When an Ag2Ir3Te9(001) slab (space group No. 63) is calculated with RPBE, the ΔE_ads(CO) at the RPBE level is -0.06 eV, the ΔE_ads(COOH) at the RPBE level is -0.05 eV and the DFT-RPBE adsorption energy of CO relative to that of COOH is -0.02 eV.
When CuNb7S16 (space group P2/c) is calculated with optB88-vdW, the formation energy per atom is -1.00 eV/atom.
We ran r2SCAN+rVV10 on an ordered GaGe0.5Si0.5Te(10-11) slab (space group No. 160) and found that its E_surf is 0.69 J/m^2.
As measured, TiRu (Pm-3m) has a formation enthalpy of -154 kJ/mol, or -0.7981 eV/atom (calorimetry). When B2 TiRu (space group No. 221) is calculated with r2SCAN meta-GGA, the formation energy per atom is -0.84 eV/atom.